Within SCAN, MnSb2O6 [P-31m] is found to have a maximum spin magnetic moment on a single atom of 4.583 μB. In the lab, MnSb2O6 (P321) shows an ordered moment of 4.12 μB (for Mn, 6 K, neutron powder diffraction).

MgZn$_3$O$_4$ [P$\bar{4}$3m, cubic] was studied in HSE06, where its calculated band gap E$_g$ equals 3.04 eV. Experimentally, MgZn3O4 (alloy, P63mc) has a band gap of 3.83 eV (film, optical absorption).

ZnInPS [R3m, rhombohedral] was studied in PET-OMAD-S (machine-learned potential) (remark: doubtful), where its lattice thermal conductivity (κ$_{xx}$ + κ$_{yy}$ + κ$_{zz}$)/3 at 300 K equals 17.78 W/mK, its lattice thermal conductivity perpendicular to the c axis at 300 K equals 16.63 W/mK, its lattice thermal conductivity κ$_L$ along c at 300 K equals 20.07 W/mK and its directionally averaged lattice thermal conductivity at 300 K without isotope scattering equals 18.08 W/mK.

ZrMo$_2$B$_2$ [I4/mmm, tetragonal] was studied in TM, where its calculated band gap E$_g$ equals 0.00 eV.

NbNi6Ge [P-6m2] was studied in vdW-DF-cx (remark: doubtful: it includes the strain energy of another functional's geometry), where its formation energy equals -0.22 eV per atom.

KSrRhF6 [P312] (+1% biaxial strain in the (11-20) plane) was studied in r2SCAN, where its E$_{strained}$ − E$_{unstrained}$ equals 0.582 meV atom⁻¹ and its mean in-plane stress σ$_∥$ (positive = tensile) equals 0.560 GPa.

LiLuC2O6 [R-3] (+2.4% uniaxial strain along [0001]) was studied in WC, where its calculated direct band gap equals 4.886 eV.

CsK2Na2H5 [C2/m] was studied in HSE06, where its formation energy equals -0.16 eV per atom.

MgCd$_2$ZnS$_4$ [P$\bar{4}$2m, tetragonal] was studied in PBEsol, where its hole effective mass m$_h$* harmonically averaged over directions equals 0.400 mₑ, its polycrystalline shear modulus in the Voigt-Reuss-Hill approximation equals 20.83 GPa, its Young's modulus (Voigt–Reuss–Hill average) equals 56.43 GPa, its Γ-point frequency of the computational cell's topmost phonon branch equals 342.4 cm^-1, its energy relative to the composition-weighted average of Mg$_3$ZnS$_4$ and Cd$_3$ZnS$_4$ in their P$\bar{4}$3m forms equals -0.166 meV atom⁻¹ and its Poisson's ratio (Voigt–Reuss–Hill average) equals 0.354.

Within LDA (VWN)+SOC, Mg$_2$Y$_3$Sn [P$\bar{3}$m1, trigonal] is found to have an electronic density of states near the Fermi level (within about 0.2 eV) of 0.781 states/eV per atom.

Within HSE06, Y3AuNiCuAl3 [P-6] (remark: doubtful: it includes the strain energy of another functional's geometry) is found to have a formation energy of -0.68 eV per atom.

ScBiO4 [P2/c] was studied in r2SCAN0, where its calculated band gap E$_g$ equals 3.60 eV.

SrZnOTe [P63mc] (+1.5% biaxial strain in the (10-10) plane) was studied in r2SCAN (remark: without LO-TO splitting), where its highest optical phonon frequency at Γ equals 576 cm^-1.

Within GW (G₀W₀@PBEsol), CdY$_2$SiO$_6$ [R$\bar{3}$, rhombohedral] is found to have a calculated band gap E$_g$ of 5.14 eV.

Ca$_2$VO$_3$ [C2/m, monoclinic] was studied in optB86b-vdW, where its net magnetization equals 0.00 μB per atom.

Within TASK, SnGe$_5$S$_2$Te$_4$ [Cm, monoclinic] (+2% uniaxial deformation along [100], cell otherwise fixed) is found to have a calculated direct band gap of 0.821 eV.

Within PBEsol, HfTiAg$_2$ [P4mm, tetragonal] is found to have a lowest optical-branch frequency at the BZ center (negative for an imaginary mode) of 122.0 cm^-1, an ab-plane electron-phonon resistivity at 300 K of 14.59 uOhm cm, a ρ$_{ph}$(300 K) along c of 21.39 uOhm cm, a dimensionless electron–phonon coupling λ$_{el}$-ph of 0.243 and an electron mean free path at 300 K of 8.443 nm.

RuNiSn$_4$ [R$\bar{3}$m, rhombohedral] was studied in r2SCAN, where its formation energy equals -0.11 eV per atom.

MnCoTe [F-43m] (+3% uniaxial strain along [111], other dimensions held) was studied in r2SCAN, where its net magnetization equals 1.33 μB per atom.

Within r2SCAN+D3(BJ), GaTe [R-3m] (+1.5% uniaxial strain along [11-20]) is found to have a mean atomic volume of 30.7 Å3/atom. Measurements on unstrained GaTe (C2/m) find a volume of 29.94 Å³/atom (diffraction).

Cu2ZnSiSSe3 [Cm] (+1.6% biaxial strain in the (001) plane) was studied in PET-OMat-S+D3(BJ) (machine-learned potential), where its E$_{strained}$ − E$_{unstrained}$ equals 2.687 meV atom⁻¹ and its mean in-plane stress σ$_∥$ (positive = tensile) equals 1.302 GPa.

TlPF$_4$ [C2, monoclinic] was studied in PBEsol (remark: doubtful), where its hole effective mass m$_h$* harmonically averaged over directions equals 3.424 mₑ.

Within PBEsol, Co$_2$Fe [C2/c, monoclinic] (-1.2% axial strain in the [010] direction) (remark: without LO-TO splitting) is found to have a highest optical phonon frequency at Γ of 310 cm^-1.

Cs$_2$SnCl$_3$I [I4mm, tetragonal] was studied in PBEsol, where its mean atomic volume equals 39.5 Å3/atom.